Simulation summary

TaP (space group I4₁md)
functional: PET-OMAD-S (machine-learned potential)
volume: 15 Å³ per atom

PdPtTe2 (space group P-3m1)
functional: PET-OMAD-S (machine-learned potential)
volume: 21 Å³ per atom

ZrTi₂N₃ (space group Immm)
functional: rev-vdW-DF2
volume: 10 Å³ per atom

ordered Cd₀.₅Zn₀.₅S₀.₅Se₀.₅ (space group R3m)
functional: PBEsol
volume: 23 Å³ per atom

Zn5Se4Te (space group I-4m2)
functional: SevenNet-l3i5 (machine-learned potential)
volume: 25 Å³ per atom

wurtzite CdTe (space group P6₃mc)
functional: PBE
volume: 36 Å³ per atom
experimental value: CdTe (F-43m): volume 34.01 Å³/atom (diffraction)

ordered K₀.₅Li₀.₅NbO₃ (space group R3)
functional: PBEsol
volume: 12 Å³ per atom

ordered AlAs₀.₅P₀.₂₅Sb₀.₂₅ (space group Pm)
functional: GFN1-xTB (tight binding)
volume: 22 Å³ per atom

Au4Ag (space group R-3m)
functional: PBEsol
volume: 17 Å³ per atom

ordered AlP₀.₅As₀.₂₅Sb₀.₂₅ (space group R3m)
functional: r2SCAN
volume: 23 Å³ per atom

Ru₂CuAl (space group Pmn2₁)
functional: PBEsol
volume: 13 Å³ per atom

ordered CuS₀.₅Te₀.₅ (space group P4mm)
functional: PBE+D3
volume: 19 Å³ per atom

TaNbCN (space group P3m1)
functional: PBEsol
volume: 11 Å³ per atom

ZrTe2 (space group P-3m1)
functional: PBE+D3(BJ)
volume: 28 Å³ per atom

Pd₂Ni₅ (space group C2/m)
functional: PBEsol
volume: 12 Å³ per atom

Ba₂PbHfO₆ (space group Fm-3m)
functional: MACE-MPA-0 (machine-learned potential)
volume: 16 Å³ per atom

Rb2SnI6 (space group Fm-3m)
functional: PET-OMAD-S (machine-learned potential)
volume: 42 Å³ per atom
experimental value: volume 43.36 Å³/atom (diffraction)

Cs₂SnCl₂I₄ (space group I4/mmm)
functional: PBE
volume: 43 Å³ per atom

PbVSe₃ (space group P6₃/mmc)
functional: PET-OMat-S (machine-learned potential)
volume: 24 Å³ per atom

Ti₂NbN₃ (space group I4/mmm)
functional: PET-OMat-S (machine-learned potential)
volume: 10 Å³ per atom

GeBi₂Se₂Te₂ (space group R3m)
functional: rev-vdW-DF2
volume: 30 Å³ per atom

Hf₄PtCd (space group C2/m)
functional: PET-OMat-S (machine-learned potential)
volume: 21 Å³ per atom

Hg₂ZnTe₃ (space group Imm2)
functional: Stillinger-Weber (force field)
volume: 32 Å³ per atom

CuAu-ordered GaAs₀.₅P₀.₅
functional: PBEsol+D3
volume: 21 Å³ per atom

TiO₂ (space group P3₂21)
functional: MACE-MPA-0 (machine-learned potential)
volume: 20 Å³ per atom
experimental value: TiO2 (P42/mnm): volume 10.41 Å³/atom (diffraction)

ordered Hf₀.₈Ti₀.₂Se₂ (space group C2/m)
functional: PET-MAD-S 1.6+D3(BJ) (machine-learned potential)
volume: 24 Å³ per atom

Ge₂Sb₂Te₅ (space group Cm)
functional: PBE
volume: 33 Å³ per atom

α-Th
functional: r2SCAN
volume: 32 Å³ per atom
experimental value: volume 32.86 Å³/atom (diffraction)

CuPt-ordered InAlP2 (space group R3m)
functional: PBE
volume: 23 Å³ per atom

CdI2-type NiTe₂
functional: PET-OMat-S (machine-learned potential)
volume: 23 Å³ per atom
experimental value: volume 22.94 Å³/atom (diffraction)

ZrSiC₂ (space group P6₃mc)
functional: MACE-MPA-0 (machine-learned potential)
volume: 13 Å³ per atom

KPb (space group P4/mmm)
functional: r2SCAN
volume: 35 Å³ per atom
experimental value: KPb (I41/acd): volume 39.21 Å³/atom (diffraction)